Calculated properties

Formula  Symmetry  measured  Functional  Remark  Result
K₂Ba₃Nb₂Re₂O₁₃  No. 63  -  r2SCAN  -  largest local moment 1.22 μ_B; spontaneous magnetization 0.00 T; energy of the lowest non-ferromagnetic order relative to the ferromagnetic state -193 meV per magnetic atom
NH4CuF3  Fdd2  -  r2SCAN+rVV10  -  largest local moment 0.73 μ_B; spontaneous magnetization 0.00 T; energy of the lowest non-ferromagnetic order relative to the ferromagnetic state -61 meV per magnetic atom
Mn₂Sn  No. 194  saturation magnetisation 0.59 T (at liquid air temperature)  r2SCAN  -  largest local moment 4.04 μ_B; spontaneous magnetization 0.00 T; Fermi-level spin polarization magnitude 0.00 %; energy of the lowest non-ferromagnetic order relative to the ferromagnetic state -49 meV per magnetic atom
Ni₃Si₄O₁₂  No. 2  -  r2SCAN+U+rVV10  -  largest local moment 1.73 μ_B; spontaneous magnetization 0.00 T; energy of the lowest non-ferromagnetic order relative to the ferromagnetic state -12 meV per magnetic atom
Cu₂NiCl₆  No. 12  -  r2SCAN+U  -  largest local moment 1.67 μ_B; spontaneous magnetization 0.00 T; energy of the lowest non-ferromagnetic order relative to the ferromagnetic state -2 meV per magnetic atom
Sr-122  No. 139  ordered moment 0.94 μB (for Fe)  r2SCAN  -  largest local moment 2.86 μ_B; spontaneous magnetization 0.00 T; Fermi-level spin polarization magnitude 0.00 %; energy of the lowest non-ferromagnetic order relative to the ferromagnetic state -225.8 meV per magnetic atom
Ru₂O₃(SO₃)  No. 4  -  r2SCAN+rVV10  -  largest local moment 0.75 μ_B; spontaneous magnetization 0.00 T; Fermi-level spin polarization magnitude 0.00 %
ordered Hf₀.₅Ti₀.₅Mn₂  No. 216  -  PBEsol  -  largest local moment 0.66 μ_B; spontaneous magnetization 0.36 T; Fermi-level spin polarization magnitude 28 %; energy of the lowest non-ferromagnetic order relative to the ferromagnetic state 14 meV per magnetic atom
Sr₂YMnO₅  No. 63  -  r2SCAN+U  the magnetic order is undecided  largest local moment 3.29 μ_B; spontaneous magnetization 0.34 T; energy of the lowest non-ferromagnetic order relative to the ferromagnetic state 0.0 meV per magnetic atom
LiNbO3-type FeInO₃  -  -  r2SCAN  -  largest local moment 3.79 μ_B; spontaneous magnetization 0.00 T; energy of the lowest non-ferromagnetic order relative to the ferromagnetic state -223 meV per magnetic atom
CoSnWO₆  No. 13  -  r2SCAN+U+rVV10  -  largest local moment 2.62 μ_B; spontaneous magnetization 0.00 T; energy of the lowest non-ferromagnetic order relative to the ferromagnetic state -4 meV per magnetic atom
FeNbO₂F₄  No. 5  -  r2SCAN+U+rVV10  -  largest local moment 4.08 μ_B; spontaneous magnetization 0.00 T; energy of the lowest non-ferromagnetic order relative to the ferromagnetic state -123 meV per magnetic atom
YNiRuIrPdZn  No. 8  -  r2SCAN  the magnetic order is undecided  largest local moment 0.43 μ_B; spontaneous magnetization 0.01 T; Fermi-level spin polarization magnitude 1 %; energy of the lowest non-ferromagnetic order relative to the ferromagnetic state 0.0 meV per magnetic atom
Mg₂CoO₄  No. 91  -  r2SCAN+U  the magnetic order is undecided  largest local moment 1.04 μ_B; spontaneous magnetization 0.17 T; energy of the lowest non-ferromagnetic order relative to the ferromagnetic state 0.0 meV per magnetic atom
MoCrB4  R-3m  -  r2SCAN  -  largest local moment 2.16 μ_B; spontaneous magnetization 0.00 T; Fermi-level spin polarization magnitude 0.00 %; energy of the lowest non-ferromagnetic order relative to the ferromagnetic state -13 meV per magnetic atom
CoScVS₄  No. 122  -  r2SCAN+rVV10  -  largest local moment 2.34 μ_B; spontaneous magnetization 0.09 T; energy of the lowest non-ferromagnetic order relative to the ferromagnetic state -77 meV per magnetic atom
perovskite YTiO3  Pnma  ordered moment 0.77 μB (powder, for Ti, low temperature, neutron diffraction), saturation moment per atom 0.166 μB (single crystal)  r2SCAN+U  -  largest local moment 0.68 μ_B; spontaneous magnetization 0.20 T; energy of the lowest non-ferromagnetic order relative to the ferromagnetic state 5 meV per magnetic atom
FeIrGa  C2/m  -  r2SCAN+rVV10  -  largest local moment 3.11 μ_B; spontaneous magnetization 0.89 T; Fermi-level spin polarization magnitude 43 %; energy of the lowest non-ferromagnetic order relative to the ferromagnetic state 67 meV per magnetic atom
OsVO4  I41md  -  r2SCAN+U  -  largest local moment 1.03 μ_B; spontaneous magnetization 0.00 T
Cu₃Sn₂O₅  No. 14  -  r2SCAN+rVV10  -  largest local moment 0.60 μ_B; spontaneous magnetization 0.00 T; Fermi-level spin polarization magnitude 0.00 %; energy of the lowest non-ferromagnetic order relative to the ferromagnetic state -42 meV per magnetic atom
LiFe(SO4)F  P21/c  -  r2SCAN+U  -  largest local moment 3.31 μ_B; spontaneous magnetization 0.00 T; energy of the lowest non-ferromagnetic order relative to the ferromagnetic state -2 meV per magnetic atom
Tm₄LuOsTe₄  No. 8  -  r2SCAN+rVV10  4f moments left out; the magnetic order is undecided  largest local moment 0.05 μ_B; spontaneous magnetization 0.04 T; Fermi-level spin polarization magnitude 25 %
Rb3Cu2Cl9  C2/c  -  HSE06  the magnetic order is undecided  largest local moment 0.85 μ_B; spontaneous magnetization 0.00 T
Ni2TiO5  P-1  -  r2SCAN+U  -  largest local moment 1.65 μ_B; spontaneous magnetization 0.00 T; energy of the lowest non-ferromagnetic order relative to the ferromagnetic state -6.4 meV per magnetic atom
Rh₄O₃  No. 115  -  r2SCAN  the magnetic order is undecided  largest local moment 0.10 μ_B; spontaneous magnetization 0.03 T; Fermi-level spin polarization magnitude 1 %; energy of the lowest non-ferromagnetic order relative to the ferromagnetic state 0.0 meV per magnetic atom
ReMn₂AlC  No. 123  -  r2SCAN  -  largest local moment 2.81 μ_B; spontaneous magnetization 0.00 T; Fermi-level spin polarization magnitude 0.00 %; energy of the lowest non-ferromagnetic order relative to the ferromagnetic state -61 meV per magnetic atom
SrInRuO₅  No. 14  -  r2SCAN  -  largest local moment 1.49 μ_B; spontaneous magnetization 0.00 T; energy of the lowest non-ferromagnetic order relative to the ferromagnetic state -62 meV per magnetic atom
Co3Ag3Sb4  Pm  -  r2SCAN+rVV10  -  largest local moment 0.55 μ_B; spontaneous magnetization 0.01 T; Fermi-level spin polarization magnitude 5 %
Li₇Nb₂O₉  No. 2  -  r2SCAN  the magnetic order is undecided  largest local moment 0.75 μ_B; spontaneous magnetization 0.07 T; energy of the lowest non-ferromagnetic order relative to the ferromagnetic state 0.0 meV per magnetic atom
(O₂)₆Al₁₂(F₂)F₄₆  No. 2  -  r2SCAN+rVV10  the magnetic order is undecided  largest local moment 0.31 μ_B; spontaneous magnetization 0.03 T; energy of the lowest non-ferromagnetic order relative to the ferromagnetic state 0.0 meV per magnetic atom
Ba₂Mn₂Co₄Ni₄Be₃Si₃As₄  No. 139  -  r2SCAN  -  largest local moment 3.68 μ_B; spontaneous magnetization 0.00 T; Fermi-level spin polarization magnitude 0.00 %; energy of the lowest non-ferromagnetic order relative to the ferromagnetic state -511 meV per magnetic atom
Zr2CrAg  P4/nmm  -  r2SCAN  -  largest local moment 2.89 μ_B; spontaneous magnetization 0.00 T; Fermi-level spin polarization magnitude 0.00 %